Computed values

Q: What does r2SCAN+rVV10 give for neutral H in an interstitial position (Hᵢ) in K2NiF4-type potassium tetrafluoromanganate(II) (28-atom simulation cell)?
A: The calculated max. energy gap near EF is 1.286 eV and the calculated HOMO-LUMO gap is 0.662 eV.

Task: estimate the PBEsol+D3(BJ) result for In₂GaAlN₄ in I4̄, #82.
Answer: calculated max. energy gap near EF 0.819 eV and calculated HOMO-LUMO gap 0.819 eV

Q: What does MS2 give for a neutral vacancy on the Al sublattice (VAl) (next to 4 As) in Al₃PAs₂ in I4̄m2, #119 (30-atom simulation cell)?
A: The calculated max. energy gap near EF is 1.478 eV and the calculated HOMO-LUMO gap is 0.000 eV.

Q: What does HSE06@PBE give for Na2Zn2O3 in P43212?
A: The calculated max. energy gap near EF is 3.016 eV and the calculated HOMO-LUMO gap is 3.016 eV.

Task: estimate the PBE result for P substituting for S (next to 3 Cd and 1 Mg) in MgCdS2 in P3m1 (1 in 18).
Answer: calculated max. energy gap near EF 1.508 eV and calculated HOMO-LUMO gap 0.000 eV

When unstrained PbS0.5Se0.5 (alloy, Fm-3m) is measured, the band gap is 0.33 eV (300 K).
Task: estimate the mBJ result for ordered PbS₀.₅Se₀.₅ in Pmmm, #47 (+0.75% biaxial strain in the (100) plane ({110} of the parent cubic lattice)).
Answer: calculated max. energy gap near EF 0.754 eV and calculated HOMO-LUMO gap 0.754 eV

Task: estimate the PBE result for a neutral O vacancy (site 2 of 2) in Li4GeO4 in Cmcm (36-atom cell).
Answer: calculated max. energy gap near EF 3.223 eV and calculated HOMO-LUMO gap 3.223 eV

Task: estimate the PBE result for tetragonal CsAuCl3 in I4/mmm.
Answer: calculated max. energy gap near EF 1.590 eV and calculated HOMO-LUMO gap 0.933 eV

Q: What does PBE0@PBE give for CdZn₂Te₃ in P3m1, #156?
A: The calculated max. energy gap near EF is 2.200 eV and the calculated HOMO-LUMO gap is 2.200 eV.

Task: estimate the HSE06@PBE result for neutral O in an interstitial position (Oᵢ) in ordered Ge₂.₅Si₀.₅N₄ in Pm, #6 (28-atom simulation cell).
Answer: calculated max. energy gap near EF 3.677 eV and calculated HOMO-LUMO gap 3.677 eV

Task: estimate the HSE06 result for a neutral vacancy on the Al sublattice (VAl) (site 5 of 6) in ordered AlP₀.₅As₀.₅ in P3m1, #156 (48-atom simulation cell).
Answer: calculated max. energy gap near EF 1.203 eV, calculated HOMO-LUMO gap 0.000 eV, net spin magnetisation per cell 1 μB and largest local spin magnetic moment μ_spin 0.172 μB

Q: What does HSE03 give for an isolated sheet of ZnGeCl₆?
A: The calculated max. energy gap near EF is 3.680 eV and the calculated HOMO-LUMO gap is 3.680 eV.

Task: estimate the PBE result for BaCaW₂O₈ in I4̄, #82.
Answer: calculated max. energy gap near EF 4.321 eV and calculated HOMO-LUMO gap 4.321 eV

Q: What does HSE06 give for Cl substituting for Se in a sheet of WMoS2Se2 (under +2.25% of biaxial strain in its plane, 12.5% Cl)?
A: The calculated max. energy gap near EF is 1.092 eV and the calculated HOMO-LUMO gap is 0.488 eV.

When GaAl2N3 (alloy, P63mc) is measured, the band gap is 4.87 eV (film, optical transmittance and reflectance).
Q: What does PBE0 give for C substituting for N (site 2 of 6) in GaAl2N3 in P3m1 (4.17% C)?
A: The calculated max. energy gap near EF is 3.256 eV and the calculated HOMO-LUMO gap is 0.000 eV.

Task: estimate the vdW-DF-cx result for a neutral Se-on-Te antisite (site 1 of 3) in Mo2SeTe3 in P3m1 (24-atom cell).
Answer: calculated max. energy gap near EF 0.473 eV and calculated HOMO-LUMO gap 0.473 eV

In experiments on LiBiO3 (Pccn), the band gap is 1.63 eV.
Task: estimate the r2SCAN+rVV10 result for lithium bismuthate in R3̄, #148.
Answer: calculated max. energy gap near EF 1.722 eV and calculated HOMO-LUMO gap 1.722 eV

Q: What does PBEsol give for a Sn-on-Al substitution (SnAl) (site 2 of 2) in Al₂InGaO₆ in R3, #146 (sublattice concentration 1/8)?
A: The calculated max. energy gap near EF is 2.569 eV and the calculated HOMO-LUMO gap is 0.000 eV.

Task: estimate the mBJ result for InAlO₃ in P6₃/mmc, #194.
Answer: calculated max. energy gap near EF 4.315 eV and calculated HOMO-LUMO gap 4.315 eV

Task: estimate the PBE+D4 result for a Br-on-S substitution (BrS) (next to 3 Sb) in a sheet of Bi₂Sb₂S₃Te₃ (sublattice concentration 1/6).
Answer: calculated max. energy gap near EF 0.702 eV and calculated HOMO-LUMO gap 0.000 eV

In the lab, undoped ZnTe (cubic, F-43m) shows a band gap of 2.2 eV (298 K).
Q: What does LDA give for an As-on-Te substitution (AsTe) in zinc telluride (sublattice concentration 1/16)?
A: The calculated max. energy gap near EF is 1.148 eV and the calculated HOMO-LUMO gap is 0.000 eV.

Task: estimate the LDA result for spinel cadmium stannate (remark: doubtful).
Answer: calculated max. energy gap near EF 0.500 eV

Task: estimate the PBE+D3(BJ) result for a neutral Se-on-S antisite in WMoSSe3 in P3m1 (24-atom cell).
Answer: calculated max. energy gap near EF 0.739 eV and calculated HOMO-LUMO gap 0.739 eV

Q: What does HSE06@PBE give for a N-on-S substitution (NS) (site 3 of 3) in ordered SnS₁.₅Se₀.₅ in Imm2, #44 (sublattice concentration 1/12)?
A: The calculated max. energy gap near EF is 1.352 eV, the calculated HOMO-LUMO gap is 1.352 eV, the net spin magnetisation per cell is 1 μB and the largest local spin magnetic moment μ_spin is 0.282 μB.